Simulation summary

[Tersoff (force field)] SiGe (Ama2), +0.8% uniaxial strain along [100] (remark: without LO-TO splitting): highest optical phonon frequency at Γ = 494 cm-1 [expt.: Si0.5Ge0.5 (diamond-type random alloy, Fd-3m): highest zone-centre phonon = 490 cm⁻¹ (film, 300 K, Raman scattering)]
[DFT-PBEsol] TiTaAl2 (Amm2, #38): mean density of states in a window of roughly ±0.4 eV centred on EF = 0.645 states/eV per atom
[DFT-r2SCAN] TiTaC2 (P4/mmm, #123): Debye temperature ΘD from the average sound velocity = 721.4 K
[PBE+D3(BJ)] zinc selenide (ZnSe) (P4/nmm, #129), +1.5% biaxial strain parallel to (001) (remark: without LO-TO splitting): highest optical phonon frequency at Γ = 235 cm-1 [expt.: unstrained ZnSe (zincblende, F-43m): highest zone-centre phonon = 207 cm⁻¹ (Raman scattering)]
[MEAM (force field)] MnFe2Ni5 (C222, #21): lowest ω_opt(Γ) (< 0 if imaginary) = 126.5 cm-1
[DFT-PBEsol] InAlPSb (Pmm2, #25), uniaxial strain ε = -1.2% along [001]: unit-cell parameter a = 4.222 Å, b-axis length = 4.293 Å, c = 5.932 Å, ρ = 4.550 g/cm3, mean distance to the closest neighbouring atom = 2.519 Å, min. Al–1NN distance = 2.434 Å
[PET-MAD-S 1.6 (machine-learned potential)] In2AlP2As (P-3m1, #164): bulk modulus K = 82 GPa
[revPBE] NbTi3O8 (C2/m, #12), +1.5% biaxial strain parallel to (001) (remark: doubtful): mean density of states in a window of roughly ±0.4 eV centred on EF = 0.376 states/eV per atom, spin polarization near EF = 14.95 %
[PBE+D3] SnSi7C8 (P3m1, #156), uniaxial strain ε = -1% along [0001]: E(ε) − E(0) = 1.754 meV/atom, tension-positive uniaxial stress = -5.106 GPa
[DFT-PBE] Dy3Fe20As6 (Fm-3m, #225): formation energy per atom = -0.04 eV atom⁻¹
[HSE06@PBE] HfSnO4 (Cmmm, #65), +1.6% biaxial strain parallel to (010): calculated minimum direct energy gap = 3.851 eV
[DFT-PBE] PrFeB4 (Pbam, #55): unit-cell parameter a = 6.034 Å, b-axis length = 11.69 Å, c = 3.528 Å